DFT results

1. Ag2ScF5 [Immm], under an applied pressure of 3 GPa: DFT-PBEsol static dielectric constant ε_0 9.8
2. ordered Ge0.1Si0.9 [Imm2]: PET-OMAD-S (machine-learned potential) shear modulus (VRH average) 49.35 GPa, E_VRH 124.2 GPa, Poisson's ratio (Voigt–Reuss–Hill average) 0.258, H_V (empirical estimate) 7.452 GPa, v_L (polycrystal) 7.534 km/s, isotropic aggregate V_S 4.302 km/s
3. K2TeCl4 [I4/mmm]: BEEF-vdW (remark: without LO-TO splitting) highest-frequency Γ mode without LO–TO splitting 243 cm^-1
4. HfMoGa [I4mm]: DFT-PBEsol electrical resistivity at 300 K 60.1 μΩ cm
5. Fe8Co2AlSn [I4/mmm]: DFT-HSE06 density of states within about 0.4 eV of the Fermi energy 0.370 states/eV per atom, degree of spin polarisation around E_F -38.43 %, maximum local spin moment 3.226 μ_B
6. Hf6CNO [P312]: PET-OMAD-S (machine-learned potential) (remark: without LO-TO splitting) highest-frequency Γ mode without LO–TO splitting 595 cm^-1
7. Sc2PN [P4/mmm], under an applied pressure of 1.5 GPa: DFT-HSE06 computed band-gap energy 0.00 eV
8. GaPSSe3 [P1]: DFT (LDA) hole conductivity effective mass (directional harmonic mean) 0.525 m_0
9. Ba3V2O8 [R-3m], +0.75% strain applied along the [1-100] axis: DFT-PBEsol V/N 15.5 Å³ per atom [measured: unstrained Ba3V2O8 (R-3m): volume = 15.79 Å³/atom (diffraction)]
10. AgNi2In [P63/mmc], at the lattice parameters of MgNi2In: DFT-r2SCAN phonon-induced electrical resistivity parallel to the basal plane at 300 K 12.72 μΩ cm, phonon-induced electrical resistivity in the c direction at 300 K 11.33 μΩ cm, electron-phonon coupling strength λ 0.301, electron mean free path λ (300 K) 8.865 nm
11. YInS2 [R-3m]: WC electron band mass 1.20 m_0
12. B3AlN3As [Amm2], under an applied pressure of 1.5 GPa: DFT-r2SCAN (remark: without LO-TO splitting) highest-frequency Γ mode without LO–TO splitting 1247 cm^-1
13. CdS [R3m]: SG4 (remark: without LO-TO splitting) highest-frequency Γ mode without LO–TO splitting 294 cm^-1 [measured: CdS (F-43m): highest zone-centre phonon = 246 cm⁻¹ (film, 4.1 nm, 100 K, in situ resonant Raman)]
14. Sc3In3GaN7 [R3m], (0001) in-plane biaxial strain of -0.5%: HSE03 computed minimum direct energy gap 1.812 eV
15. L21 TaCo2Al: optB88-vdW (remark: without LO-TO splitting) highest-frequency Γ mode without LO–TO splitting 301 cm^-1
16. ordered CsK0.5Rb0.5AuP [Pm]: GW (G0W0 from r2SCAN) computed minimum direct energy gap 1.741 eV
17. Y2In2S [R-3m], (0001) in-plane biaxial strain of +2%: HSE12s+SOC V/N 27.2 Å³ per atom
18. MoAu2Cu [P4/mmm]: DFT-PBEsol V/N 15.0 Å³ per atom
19. RbAg2AuS2 [C2/m], +1.6% (010) biaxial strain, out-of-plane dimension fixed: DFT-r2SCAN static dielectric constant ε_0 8.2
20. K2Ag2ZrSe4 [C2/m]: MACE-MPA-0+D3(BJ) (machine-learned potential) lowest optical phonon frequency at Γ (imaginary shown as negative) 45.25 cm^-1
21. ordered MgSe0.5Te0.5 [I-42d], (100) in-plane biaxial strain of +0.75%: DFT-r2SCAN (remark: without LO-TO splitting) highest-frequency Γ mode without LO–TO splitting 305 cm^-1
22. Cd5SSe3Te [R3m]: PBE0+SOC V/N 29.4 Å³ per atom
23. LaCaCu2Ga2 [P-3m1], at the lattice parameters of SrCaCu2Ga2: DFT (LDA) density of states within about 0.2 eV of the Fermi energy 0.859 states/eV per atom
24. Ca2ZrFeO6 [Fm-3m], at the lattice parameters of Ba2ZrFeO6: DFT-HSE06 density of states within about 0.2 eV of the Fermi energy 0.123 states/eV per atom, degree of spin polarisation around E_F 100 %, maximum local spin moment 3.802 μ_B
25. CN6O [Pnma]: HSE06+D3(BJ) lowest optical phonon frequency at Γ (imaginary shown as negative) 17.79 cm^-1
26. KGaGeSe2S2 [C2]: PBEsol+D3(BJ) formation energy -0.75 eV per atom
27. K2MgSnSe4 [I-4]: rMGGAC electron band mass 0.48 m_0
28. HfRu2Ge [Fm-3m]: optB88-vdW density of states within about 0.2 eV of the Fermi energy 0.108 states/eV per atom
29. HfPd2Ag [I4/mmm]: DFT-PBEsol θ_D^el 315.5 K
30. K2HgSiS3Se [Cm]: MACE-MPA-0 (machine-learned potential) lowest optical phonon frequency at Γ (imaginary shown as negative) 38.25 cm^-1
31. YAg3P [P4mm]: PET-OMat-S (machine-learned potential) (remark: without LO-TO splitting) highest-frequency Γ mode without LO–TO splitting 253 cm^-1
32. ordered PtSe1.2Te0.8 [P3m1], under an applied pressure of 2 GPa: r2SCAN+D3(BJ) computed band-gap energy 0.00 eV